Computed values

1. V6Pd2CuAu (space group Amm2): HISS volume 13.6 Å3/atom
2. In2GaAs2Sb (space group P-3m1): DFT-r2SCAN computed VBM–CBM gap 0.00 eV
3. palladium dioxide (space group No. 164): rVV10 (remark: doubtful: it relaxed to a cell whose proportions differ from the given one's by over 8%) computed Eg (direct) 1.241 eV
4. ZrTiAu (space group I4mm): DFT (LDA) incompressibility 154 GPa
5. La2Zn3NiAl2 (space group No. 156): r2SCAN+rVV10 DOS within ~0.2 eV of EF 0.615 states/eV per atom
6. PbCdSe2 (space group No. 129): GAM hole effective mass (harmonic mean over directions) 0.418 m_e
7. CaPtGe (space group No. 44), P = 4.5 GPa: r2SCAN+SOC DOS within ~0.2 eV of EF 0.322 states/eV per atom
8. MgCdHgSe3 (space group P-4m2): DFT-PBEsol C13 44.04 GPa, C33 58.16 GPa, C44 21.57 GPa, νH 0.365, polycrystalline longitudinal sound velocity 3.481 km/s, speed of sound (shear waves, polycrystal) 1.604 km/s
9. GaAl2As3 (space group No. 44), P = 3 GPa: DFT-PBEsol computed VBM–CBM gap 1.28 eV
10. RhAl3 (space group No. 223): DFT-HSE06 volume 14.4 Å3/atom
11. Na2LaTlI6 (space group No. 146): DFT-r2SCAN lowest optical-branch frequency at the BZ center (negative for an imaginary mode) 26.72 cm⁻¹, mean clamped-ion dielectric constant 3.741, long-wavelength index of refraction (isotropic average) 1.934, optical anisotropy Δn (ne − no) 0.002
12. TiMoCN (space group R-3m): PET-OMAD-S (machine-learned potential) formation enthalpy -0.81 eV atom⁻¹
13. barium tetrafluorostannate (space group No. 38), keeping the BaGeF4 lattice: SG4 (remark: without LO-TO splitting) highest phonon wavenumber at q = 0 (without LO–TO splitting) 357 cm⁻¹ [observed: BaSnF4 (P4/nmm): highest zone-centre phonon = 467 cm⁻¹ (powder, Raman at ambient pressure)]
14. Ge5S2SeTe2 (space group C2/m): DFT-r2SCAN ⟨d⟩ from the Ge site to its 6 NNs 2.848 Å
15. GeSi5 (space group No. 156): DFT (LDA) volume 20.2 Å3/atom
16. ordered Hf0.5Zr1.5Pd (space group No. 99): vdW-DF3-opt1 volume 19.4 Å3/atom
17. PbGeO4 (space group No. 113): DFT-PBEsol incompressibility 167 GPa
18. Sn3CdO4 (space group Amm2): LAK (remark: doubtful: it includes the strain energy of another functional's geometry) formation enthalpy -1.34 eV atom⁻¹
19. TaMo6 (space group No. 166): DFT-PBEsol DOS within ~0.2 eV of EF 0.504 states/eV per atom
20. CdI2-type calcium iodide: DFT (LDA) volume 37.4 Å3/atom
21. Hf2Zr2CN3 (space group P4/mmm): SevenNet-0 (machine-learned potential) G_VRH 113.7 GPa, Hill Young's modulus EH 296.8 GPa, C11 466.1 GPa, C12 155.4 GPa, C13 142.9 GPa, C33 465.7 GPa
22. InGeBi (space group No. 8): DFT-HSE06 DOS within ~0.4 eV of EF 0.450 states/eV per atom
23. K2NiF4-type Ca2SiO4 (space group I4/mmm), +1.6% uniaxial strain along [110]: DFT-PBEsol (remark: without LO-TO splitting) highest phonon wavenumber at q = 0 (without LO–TO splitting) 715 cm⁻¹
24. SrZnO2 (space group Pnma): MS1 (remark: doubtful: it includes the strain energy of another functional's geometry) formation enthalpy -2.15 eV atom⁻¹
25. Pd3PtSn4 (space group No. 6): DFT-r2SCAN computed VBM–CBM gap 0.00 eV
26. Sc4S3 (space group No. 166): DFT (LDA) DOS within ~0.2 eV of EF 0.608 states/eV per atom
27. NaSbW2O8 (space group No. 82): DFT-HSE06 lowest optical-branch frequency at the BZ center (negative for an imaginary mode) -128.8 cm⁻¹
28. BFCl2 (space group No. 63), P = 1.5 GPa: r2SCAN+D3(BJ) (remark: without LO-TO splitting) highest phonon wavenumber at q = 0 (without LO–TO splitting) 1275 cm⁻¹
29. SrPt2GeAl (space group No. 119): HSE03 DOS within ~0.2 eV of EF 0.431 states/eV per atom, G_VRH 27.69 GPa, Hill Young's modulus EH 75.74 GPa, C11 132.2 GPa, C12 64.86 GPa, C13 84.64 GPa
30. La2SrSnO6 (space group No. 148): PBEsol+D3(BJ) computed VBM–CBM gap 3.68 eV
31. Al2NP (space group No. 31): PET-OMAD-S (machine-learned potential) lowest optical-branch frequency at the BZ center (negative for an imaginary mode) 112.1 cm⁻¹
32. ordered AlP0.5As0.5 (space group No. 26): DFT-PBEsol (remark: without LO-TO splitting) highest phonon wavenumber at q = 0 (without LO–TO splitting) 422 cm⁻¹